Calculated properties

Within HSE06 hybrid DFT, orthorhombic Li2Ge2O5 (space group Ccc2) is found to have a calculated band gap of 5.3 eV.

Within a learned potential, harmonic, on a structure that the potential relaxed and DFT didn't, BaVO3F (space group Pnma) is found to have a frequency of the softest zone-centre optic mode with a machine-learning interatomic potential (negative when imaginary) of 37 cm⁻¹, a maximum phonon frequency at Γ from a machine-learned interatomic potential (no NAC) of 940 cm⁻¹, a minimum phonon frequency over cell-doubling q-points with a machine-learned interatomic potential (negative values denote imaginary frequencies) of 26 cm⁻¹, a phonon ω_max (MLIP) of 979 cm⁻¹, an average phonon frequency from a machine-learning interatomic potential of 343 cm⁻¹ and an upper edge divided by lower edge of the lowest-frequency gap in the phonon spectrum computed with a machine-learning force field (1 without a gap) of 1.16.

tetragonal BaAu2As2 (space group I4/mmm) was studied in r2SCAN meta-GGA, where its calculated band gap equals 0.0 eV.

Within GGA-PBEsol, BaMo2N4 (space group P6322) is found to have a total magnetic moment per atom of 0.0 Bohr magnetons per atom.

monoclinic LuZnF5 (space group Cm) was studied in r2SCAN meta-GGA, where its optical permittivity ε_opt equals 2.29, its minimum optical phonon frequency at q = 0 equals 81 cm⁻¹ and its highest zone-centre phonon wavenumber with the longitudinal-optical (LO) correction equals 613 cm⁻¹.

tetragonal Mn3AuZn (space group I4mm) was studied in r2SCAN meta-GGA, where its volume equals 15 Å3/atom.

Within r2SCAN meta-GGA, rhombohedral Ni6Ga7 (space group R-3) is found to have a volumetric mass density of 8.60 g/cc, an E_coh of 4.05 eV/atom and a total density of states (TDOS) at EF of 0.37 per eV per atom.

Within GGA-PBEsol, rhombohedral KZr3C2O2 (space group R-3m) (wavelength: 633, thickness: 10) is found to have a CIE b* of 3, a C* value in CIELAB colour space of 18, a solar absorption efficiency of a flat surface of 59 %, a luminous transmittance in daylight (10 nm film) of 60 %, a hyperbolic bandwidth of 0.91 eV and a polarization-dependent reflectance difference (633 nm) of 9 points.

monoclinic TiSe3 (space group P21/m) was studied in r2SCAN+rVV10, where its total magnetic moment per atom equals 0.0 Bohr magnetons per atom.

hexagonal SrCaGa2Si2 (space group P-6m2) was studied in r2SCAN meta-GGA, where its total magnetic moment per atom equals 0.0 Bohr magnetons per atom.

Within GGA-PBEsol, tetragonal Sc2HfSe4 (space group I4/mmm) is found to have a total magnetic moment per atom of 0.0 Bohr magnetons per atom.

trigonal NaLi3Zr2N4 (space group P3m1) was studied in r2SCAN meta-GGA, where its formation energy per atom equals -1.2 eV/atom.

hexagonal CaCuP (space group P63/mmc) was studied in PBE0, where its formation energy per atom equals -1.0 eV/atom.

Within HSE06 hybrid DFT, 3R-Lu2CCl2 is found to have a calculated band gap of 1.7 eV.

Within r2SCAN meta-GGA, cubic Al6SiP (space group Fm-3m) is found to have a hyperbolic bandwidth of 0.00 eV, a C* value in CIELAB colour space of 1, a lightness index L* of 96, an a* of 1, a CIE b* of 0.00 and a minimum principal-axis plasma energy ħω_p,min of 10.73 eV.

Within r2SCAN meta-GGA, tetragonal Cs3BiBr6 (space group P42/m) is found to have a calculated direct band gap of 3.91 eV.

GaN was studied in r2SCAN meta-GGA, where its optical permittivity ε_opt equals 5.42, its minimum optical phonon frequency at q = 0 equals 143 cm⁻¹, its highest zone-centre phonon wavenumber with the longitudinal-optical (LO) correction equals 739 cm⁻¹ and its average polar-mode frequency ⟨ω⟩ equals 545 cm⁻¹. In experiments on GaN (P63mc), the electronic permittivity is 5.35 (wurtzite, high-frequency).

Within r2SCAN meta-GGA, tetragonal CeRh2B2C (space group I4/mmm) is found to have a volume of 13 Å3/atom. When CeRh2B2C (I4/mmm) is measured, the volume is 12.52 Å³/atom (diffraction).

Within r2SCAN+rVV10, from the Fermi surface, tetragonal Ti2Ga4Te (space group P4/nmm) is found to have a mean free-carrier plasma frequency ωpl of 3.62 eV.

orthorhombic LuGaH (space group Cmcm) was studied in r2SCAN+rVV10, for the best-conducting or the mean polarisation, where its lowest plasmon energy (best-conducting or mean polarization) equals 16.12 eV.

Within r2SCAN meta-GGA, orthorhombic Hf2NiSi (space group Amm2) is found to have a total magnetic moment per atom of 0.0 Bohr magnetons per atom.

Within the Wannier-Mott model (on r2SCAN's masses and permittivity), monoclinic AsOBr (space group P21) is found to have an exciton binding energy Eb (Wannier–Mott model) of 0.220 eV and an exciton radius in the hydrogenic Wannier-Mott model of 8.1 Å.

hexagonal Li2CN2 (space group P63/mmc) was studied in r2SCAN meta-GGA, where its total magnetic moment per atom equals 0.0 Bohr magnetons per atom.

rhombohedral ScCl2 (space group R3m) was studied in GGA-PBEsol, where its volume equals 23 Å3/atom.

Within r2SCAN+rVV10, Sr2SiS4 (space group P21) is found to have a calculated band gap of 3.4 eV. Experimentally, Sr2SiS4 (monoclinic P21/m) has a band gap of 4.35 eV (powder, diffuse reflectance).

trirutile-type Li2MoF6 was studied in r2SCAN+U, where its volumetric mass density equals 3.74 g/cc and its energy relative to competing phases equals -41 meV per atom.

Within r2SCAN+rVV10, Pb2SnGeTe4 (space group R-3m) is found to have a calculated direct band gap of 0.54 eV.

tetragonal ThAuSi (space group I41md) was studied in r2SCAN meta-GGA, where its volumetric mass density equals 11.36 g/cc, its energy relative to competing phases equals -27 meV per atom, its E_coh equals 5.53 eV/atom and its total density of states (TDOS) at EF equals 0.70 per eV per atom.

trigonal Li3In2Sn (space group P-3m1) was studied in r2SCAN meta-GGA, where its calculated band gap equals 0.0 eV.

orthorhombic LiSbSCl2 (space group Cmcm) was studied in HSE06 hybrid DFT, where its calculated direct band gap equals 2.87 eV.

rhombohedral BaPtH6 (space group R-3m) was studied in r2SCAN meta-GGA, where its formation energy per atom equals -0.6 eV/atom.

cubic Ba2MgUO6 (space group Fm-3m) was studied in r2SCAN meta-GGA, where its volumetric mass density equals 7.12 g/cc, its energy relative to competing phases equals -18 meV per atom and its E_coh equals 6.14 eV/atom.